DFT results

[mBJ] MgSO4 (space group Pnma), N substituting for O (site 2 of 3), 6.25% N (remark: doubtful): calculated largest spacing between adjacent energy levels near the Fermi level = 4.700 eV
[WC] CsPbI3 (space group I4/mcm, tetragonal): calculated largest spacing between adjacent energy levels near the Fermi level = 1.518 eV, calculated energy gap between occupied and unoccupied states = 1.518 eV
[PBEsol] Zn2Sn3O8 (space group P63mc, hexagonal), neutral missing Zn atom (4-fold site), periodic cell with 26 atoms: calculated largest spacing between adjacent energy levels near the Fermi level = 1.487 eV, calculated energy gap between occupied and unoccupied states = 0.036 eV
[HSE06] In2Ga2P3As (space group R3m, rhombohedral): calculated largest spacing between adjacent energy levels near the Fermi level = 1.065 eV, calculated energy gap between occupied and unoccupied states = 1.065 eV
[PBE] InAlO3 (space group R32, rhombohedral), neutral F interstitial, periodic cell with 40 atoms: calculated largest spacing between adjacent energy levels near the Fermi level = 1.301 eV, calculated energy gap between occupied and unoccupied states = 1.301 eV
[HSE06@PBE] Ba6SiGeO10 (space group I-42m), neutral O vacancy (next to 1 Si), 36-atom cell: calculated largest spacing between adjacent energy levels near the Fermi level = 3.161 eV, calculated energy gap between occupied and unoccupied states = 3.161 eV
[LDA] Zn2SeS (space group P-4m2, tetragonal), N at the Se position, biaxial ε∥ = +2% on (001), doping level 1/8: calculated largest spacing between adjacent energy levels near the Fermi level = 1.475 eV, calculated energy gap between occupied and unoccupied states = 0.000 eV
[HSE06] MgZnO2 (space group R-3m, rhombohedral), biaxial ε∥ = -1.6% in (0001) ∥ {111}_cubic: calculated largest spacing between adjacent energy levels near the Fermi level = 4.254 eV, calculated energy gap between occupied and unoccupied states = 4.254 eV; vs experimental value: MgZnO2 (alloy, P63mc): band gap = 4.5 eV (film)
[PBEsol] ZrSiC2 (space group P63mc, hexagonal), N at the C position (3-fold site), 6.25% N doping: calculated largest spacing between adjacent energy levels near the Fermi level = 0.807 eV, calculated energy gap between occupied and unoccupied states = 0.000 eV
[HSE06@PBE] InGa2AlO6 (space group R3, rhombohedral), neutral In on the Al site, periodic cell with 40 atoms: calculated largest spacing between adjacent energy levels near the Fermi level = 4.227 eV, calculated energy gap between occupied and unoccupied states = 4.227 eV
[HSE03] MgCdSSe (space group P3m1, trigonal), neutral Mg on the Cd site, periodic cell with 36 atoms: calculated largest spacing between adjacent energy levels near the Fermi level = 2.349 eV, calculated energy gap between occupied and unoccupied states = 2.349 eV
[HSE06] GeSi3O8 (space group Cmmm), Ag substituting for Si (site 1 of 2), 1 in 6: calculated largest spacing between adjacent energy levels near the Fermi level = 2.911 eV, calculated energy gap between occupied and unoccupied states = 0.000 eV
[vdW-DF-cx] RbLaS2 (space group R-3m, rhombohedral), P at the S position, site fraction 1/14: calculated largest spacing between adjacent energy levels near the Fermi level = 1.707 eV, calculated energy gap between occupied and unoccupied states = 0.000 eV; vs experimental value: RbLaS2 (R-3m): band gap = 3.84 eV (doped, band edge in photoluminescence excitation)
[PBE0@PBE] InGa3O6 (space group Cm): calculated largest spacing between adjacent energy levels near the Fermi level = 4.033 eV, calculated energy gap between occupied and unoccupied states = 4.033 eV; vs experimental value: (In0.25Ga0.75)2O3 (alloy): band gap = 4.55 eV (film)
[r2SCAN] GeSn3O8 (space group P2/m, monoclinic): calculated largest spacing between adjacent energy levels near the Fermi level = 1.760 eV, calculated energy gap between occupied and unoccupied states = 1.760 eV
[r2SCAN] CdBr2, Au at the Cd position in a sheet, site fraction 1/12: calculated largest spacing between adjacent energy levels near the Fermi level = 2.139 eV, calculated energy gap between occupied and unoccupied states = 0.757 eV
[PBE] AlN, neutral Al interstitial, periodic cell with 36 atoms (remark: doubtful: the moment doesn't fit the electron count, so bands are partly filled on this k-mesh): calculated largest spacing between adjacent energy levels near the Fermi level = 1.817 eV, calculated energy gap between occupied and unoccupied states = 0.000 eV; vs experimental value: undoped AlN (P63mc): band gap = 6.1 eV
[HSE06] K3TaO8 (space group I-42m, tetragonal): calculated largest spacing between adjacent energy levels near the Fermi level = 5.460 eV, calculated energy gap between occupied and unoccupied states = 5.460 eV
[LDA] zinc-blende GaN (space group F-43m), neutral N interstitial, 32-atom cell: calculated largest spacing between adjacent energy levels near the Fermi level = 1.166 eV, calculated energy gap between occupied and unoccupied states = 0.000 eV; vs experimental value: undoped GaN (zincblende, F-43m): band gap = 3.3 eV (0 K, direct)
[r2SCAN] KLiNb2O6 (space group C2), Zr substituting for Nb (site 1 of 2), 1 in 6: calculated largest spacing between adjacent energy levels near the Fermi level = 2.567 eV, calculated energy gap between occupied and unoccupied states = 1.443 eV
[HSE06] chalcopyrite ZnSnP2, neutral missing P atom, periodic cell with 32 atoms (remark: doubtful): calculated largest spacing between adjacent energy levels near the Fermi level = 0.697 eV, M_tot per cell = 1 Bohr magnetons; vs experimental value: ZnSnP2 (chalcopyrite, I-42d): band gap = 1.45 eV (300 K, direct, undoped)
[WC] ScSb3Se2Te4, Ti at the Sb position (site 2 of 3) in a sheet, site fraction 1/6: calculated largest spacing between adjacent energy levels near the Fermi level = 0.701 eV, calculated energy gap between occupied and unoccupied states = 0.000 eV
[B3LYP] InAlP2 (space group P3m1, trigonal): calculated largest spacing between adjacent energy levels near the Fermi level = 2.813 eV, calculated energy gap between occupied and unoccupied states = 2.813 eV; vs experimental value: Al0.5In0.5P (alloy, F-43m): smallest direct gap = 2.69 eV (film, 5 K)
[PBE+D3(BJ)] Li2GeO3 (space group Cmc21, orthorhombic): calculated largest spacing between adjacent energy levels near the Fermi level = 3.864 eV, calculated energy gap between occupied and unoccupied states = 3.864 eV; vs experimental value: optical gap = 6.0 eV
[HSE06] AlNbO4 (space group Pbcn, orthorhombic): calculated largest spacing between adjacent energy levels near the Fermi level = 4.162 eV, calculated energy gap between occupied and unoccupied states = 4.162 eV
[PBEsol] InGaPAs (space group P-4m2), under +1.5% of biaxial strain in the (001) plane (on the ordered crystal's own axes): calculated largest spacing between adjacent energy levels near the Fermi level = 0.317 eV, calculated energy gap between occupied and unoccupied states = 0.317 eV
[PBEsol] WS2, Te at the S position in a sheet, site fraction 1/24: calculated largest spacing between adjacent energy levels near the Fermi level = 1.887 eV, calculated energy gap between occupied and unoccupied states = 1.887 eV
[HSE06] HfSnZr2O6S2 (space group Fmm2, orthorhombic), Ti at the Zr position, site fraction 1/4: calculated largest spacing between adjacent energy levels near the Fermi level = 3.160 eV, calculated energy gap between occupied and unoccupied states = 3.160 eV
[r²SCAN+rVV10] beta-MgCl2 (space group P-3m1): calculated largest spacing between adjacent energy levels near the Fermi level = 6.337 eV, calculated energy gap between occupied and unoccupied states = 6.337 eV; vs experimental value: MgCl2 (R-3m): band gap = 9.2 eV
[r²SCAN0] Mg2Ga3AlO8 (space group Cm): calculated largest spacing between adjacent energy levels near the Fermi level = 5.551 eV, calculated energy gap between occupied and unoccupied states = 5.551 eV
[r2SCAN] GeSi9 (space group Cm), P substituting for Si (site 8 of 9), 1 in 27: calculated largest spacing between adjacent energy levels near the Fermi level = 0.806 eV, calculated energy gap between occupied and unoccupied states = 0.000 eV
[PBE0] BeZnO2 (space group P3m1, trigonal): calculated largest spacing between adjacent energy levels near the Fermi level = 3.429 eV, calculated energy gap between occupied and unoccupied states = 3.429 eV